formula, space group, system, method, result, measured
AuPt, "P-6m2, No. 187", -, r2SCAN meta-GGA, lattice parameter a 2.803 Å; lattice constant c 4.829 Å; density ρ 19.81 g/cm^3; ⟨dNN⟩ 2.803 Å; shortest interatomic distance 2.803 Å, -
ScGaN2, P3m1, -, DFT (PBEsol), lattice parameter a 3.359 Å; lattice constant c 5.221 Å; density ρ 4.646 g/cm^3; ⟨dNN⟩ 1.984 Å; shortest interatomic distance 1.945 Å, -
VGaMg2P4, "I-4, No. 82", -, DFT (PBEsol), lattice parameter a 5.716 Å; lattice constant c 10.67 Å, -
NbTiSi2, "Cmmm, No. 65", -, DFT (PBEsol), lattice parameter a 3.538 Å; cell length b 4.487 Å; lattice constant c 7.516 Å; density ρ 5.482 g/cm^3; ⟨dNN⟩ 2.563 Å; shortest interatomic distance 2.546 Å, -
ordered Sn0.4Si0.6C, "P3m1, No. 156", "P at the C position (P_C) (site 5 of 5), site fraction 1/15", DFT (PBE), lattice parameter a 3.344 Å; lattice constant c 13.70 Å; ⟨d⟩ from the doped site to its 4 NNs 2.262 Å; volumetric strain based on volume per atom 3.658 %, -
Ag3LiI4, "P-43m, No. 215", "Cd at the Li position (Cd_Li), site fraction 1/4", DFT (PBEsol), lattice parameter a 6.463 Å; ⟨d⟩ from the doped site to its 4 NNs 3.007 Å; volumetric strain based on volume per atom 2.049 %, -
body-centered cubic K, -, -, DFT (PBE), lattice parameter a 5.237 Å; density ρ 0.904 g/cm^3; ⟨dNN⟩ 4.536 Å; shortest interatomic distance 4.536 Å, "a = 5.344 Å, density 0.86 g/cm³ (cubic, 293 K)"
ordered In0.5Al1.5O3, "R3, No. 146", -, DFT (PBEsol), lattice parameter a 4.965 Å; lattice constant c 13.32 Å, -
Si3Ge, Imm2, -, r2SCAN meta-GGA, lattice parameter a 3.867 Å; cell length b 12.79 Å; lattice constant c 6.692 Å, -
L10 NiZn, P4/mmm, -, DFT (PBE), lattice parameter a 2.715 Å; lattice constant c 3.283 Å, "a = 2.751, c = 3.211 Å (tetragonal)"
Sn2Au7Cs4, "R-3m, No. 166", -, r2SCAN meta-GGA, lattice parameter a 6.931 Å; lattice constant c 29.68 Å; density ρ 8.665 g/cm^3; ⟨dNN⟩ 2.977 Å; Cs–neighbour distance averaged over the 17 closest atoms 3.977 Å, "a = 6.844, c = 29.233 Å (diffraction)"
Al2YGe2, "P-3m1, No. 164", "Bi at the Ge position (Bi_Ge), site fraction 1/12", r2SCAN meta-GGA, lattice parameter a 4.296 Å; lattice constant c 6.639 Å; ⟨d⟩ from the doped site to its 4 NNs 2.785 Å; volumetric strain based on volume per atom 3.058 %, -
GaInSc2O6, "R3, No. 146", "Sn at the Ga position (Sn_Ga), site fraction 1/4", DFT (PBEsol), lattice parameter a 5.334 Å; lattice constant c 14.26 Å; ⟨d⟩ from the doped site to its 6 NNs 2.136 Å; volumetric strain based on volume per atom 2.534 %, -
ordered Sc0.25Al0.75N, "Pm, No. 6", "Si at the N position (Si_N) (site 2 of 4), x_Si = 25%", DFT (PBEsol), lattice parameter a 5.805 Å; cell length b 3.174 Å; lattice constant c 5.892 Å; ⟨d⟩ from the doped site to its 4 NNs 2.434 Å; volumetric strain based on volume per atom 18.96 %, -
BiAgOTe, "P4/nmm, No. 129", -, DFT (PBEsol), lattice parameter a 4.063 Å; lattice constant c 9.953 Å; density ρ 9.305 g/cm^3; ⟨dNN⟩ 2.613 Å; shortest interatomic distance 2.362 Å, -
SbSeI, "Pnma, No. 62", "As at the Se position (As_Se), site fraction 1/8", PBE+D3(BJ), lattice parameter a 8.653 Å; cell length b 4.086 Å; lattice constant c 10.42 Å; ⟨d⟩ from the doped site to its 3 NNs 2.740 Å; volumetric strain based on volume per atom -0.148 %, -